DFT results

* BCu15S20Sb4 in I-4: r2SCAN net magnetic moment μ 0.00 μB/atom
* Li4Mn3Si2 in Pm: PBEsol (remark: the magnetic order is undecided) highest magnetic moment on any atom 2.44 μ_B, magnetic polarization J 0.00 T, absolute DOS spin polarization at EF 0.00 %
* MgO in P63/mmc: DD-RSH-CAM calculated electronic band gap 8.24 eV [expt.: MgO (phase not stated): band gap = 7.8 eV (bulk value, approximate)]
* O3Y2 in P4_2/nmc: r2SCAN net magnetic moment μ 0.00 μB/atom
* BrHf2IN2 in P2_1/m, (001) surface: r2SCAN ionization potential 6.30 eV
* Cu4O5W in I4: r2SCAN bulk modulus B 151 GPa
* AsKZn in P4/nmm: r2SCAN bulk modulus B 30 GPa
* In2SeTa3W14 in Amm2: r2SCAN net magnetic moment μ 0.00 μB/atom
* B3O6Ti in C2/m: r2SCAN highest magnetic moment on any atom 0.43 μ_B, magnetic polarization J 0.00 T
* AgO4Pt3 in Pm-3n, (100) surface: RPBE O adsorption energy (RPBE) 1.45 eV, OOH adsorption energy (RPBE) 3.92 eV, DFT-RPBE adsorption energy of atomic oxygen minus that of OOH -2.47 eV
* MnMo4O8Zn in F-43m: r²SCAN+U highest magnetic moment on any atom 4.07 μ_B, magnetic polarization J 0.00 T, magnetic energy difference ΔE = E_other − EFM (lowest-energy other order) -172 meV per magnetic atom
* B2Hf3Te in P-3m1: r2SCAN calculated electronic band gap 0.00 eV
* BLaLiPd6 in F-43m, (110) surface: PBEsol surface energy 1.53 J/m^2
* InV2O4 in I41/amd: r2SCAN highest magnetic moment on any atom 1.81 μ_B, magnetic polarization J 0.00 T, absolute DOS spin polarization at EF 0.00 %, magnetic energy difference ΔE = E_other − EFM (lowest-energy other order) -75 meV per magnetic atom
* CuMg2N2 in I4/mmm, (110) surface: r²SCAN+rVV10 surface energy 1.06 J/m^2
* CaO4Re in I4_1/amd: r2SCAN net magnetic moment μ 0.00 μB/atom
* AuCd7GaMg23O32 in Cm: r²SCANh calculated electronic band gap 2.53 eV
* BiO6SbSi in P312: G₀W₀@r²SCAN (with r²SCAN's spin-orbit coupling added) calculated minimum direct band gap (G0W0+SOC) 4.37 eV, calculated offset of the smallest direct gap above the band gap in G0W0 with SOC 0.22 eV
* BaCa4InPt2 in C2/m: r2SCAN enthalpy of formation -0.74 eV atom⁻¹
* Be8BiGe8P15 in P1, (010) surface: r2SCAN (remark: may be polar) surface energy 1.11 J/m^2
* KPaAs2 in R-3m: r²SCAN+rVV10 average volume per atom 29.4 Å3/atom
* Al2SbAs in Pmn21, (120) surface: r²SCAN+rVV10 surface energy 0.71 J/m^2
* BaN2Si in Cmce: r²SCAN+rVV10 average volume per atom 15.1 Å3/atom [expt.: volume = 15.09 Å³/atom (150 K, diffraction)]
* InOF in P63mc: r²SCAN+rVV10 net magnetic moment μ 0.00 μB/atom